DFT results

Q: What does r2SCAN give for LaRhSi$_2$ in Cmcm?
A: The length of lattice vector a is 4.335 angstrom, the unit cell dimension b is 16.96 angstrom, the cell length c is 4.202 angstrom, the mass per unit volume is 6.406 g/cm³, the mean nearest-neighbour distance is 2.599 angstrom and the minimum distance from Si to its nearest neighbors is 2.384 angstrom.

Measurements on unstrained CoO2Pd (R-3m) find a band gap of 0 eV (a metal, no gap).
Q: What does HSE06 give for CoO$_2$Pd delafossite ([0001] axis strained uniaxially by +2%)?
A: The calculated energy band gap is 0.00 eV.

Q: What does PBEsol give for B2 MnPd in Pm-3m (-2.4% biaxial strain in the (001) plane) (remark: not the ground state; doubtful)?
A: The strain energy is -3.528 meV/atom.

Task: estimate the HSE06 result for Au$_2$Co$_2$O$_6$Te in C2/m (biaxially strained by +1.5% in the (010) plane).
Answer: calculated energy band gap 1.15 eV

Q: What does TPSS give for 2H-silver aluminum oxide ((11-20)-plane biaxial strain: +2.4%, cell clamped out of plane)?
A: The median optical transition energy is 4.519 eV, the strain energy is 16.28 meV/atom and the average in-plane stress (σ$_{xx}$ + σ$_{yy}$)/2 (tensile > 0) is 9.462 GPa.

Task: estimate the PET-OMat-S (machine-learned potential) result for Pd$_2$PtTl in P4/mmm.
Answer: V/N 17.1 Å3/atom

Q: What does HSE12 give for Co3AgAl4 in P3m1?
A: The total magnetic moment per atom is 0.68 Bohr magnetons per atom.

Q: What does r2SCAN give for Al$_3$BaH$_3$Ra$_2$Si$_3$ in R3?
A: The V/N is 22.1 Å3/atom.

Task: estimate the PET-MAD-S 1.6 (machine-learned potential) result for F$_6$PdZr in R-3 (under 3 GPa).
Answer: V/N 13.4 Å3/atom

Q: What does r2SCAN give for Co$_4$LuNb in F-43m?
A: The mass per unit volume is 10.63 g/cm³, the mean nearest-neighbour distance is 2.537 angstrom, the length of lattice vector a is 6.801 angstrom and the average nearest-neighbor distance at the 16-coordinate Lu site is 2.850 angstrom.

Task: estimate the AM05 result for Pb$_4$S$_3$Se$_2$Sn in I4/mmm (under 2 GPa).
Answer: V/N 25.8 Å3/atom

Q: What does PET-OMat-S (machine-learned potential) give for Ir$_5$Rh$_3$ in I-4m2?
A: The formation energy is -0.02 eV per atom.